Hf2MnCo3 (R-3m), -1% biaxial strain in the (0001) plane; DFT-HSE06; magnetization M 1.0 Bohr magnetons per atom
TiCr2MnO8 (Cm); DFT-HSE06; magnetization M 0.6 Bohr magnetons per atom
NdAgIn3 (I4mm); DFT-PBEsol; magnetization M 0.7 Bohr magnetons per atom
CuSeO3 (P21/m), on the lattice of AgSeO3; DFT-r2SCAN; magnetization M 0.2 Bohr magnetons per atom [observed: unstrained CuSeO3 (Pnma): saturation moment per atom 0.16 μB (powder, SQUID magnetometry in 1 T)]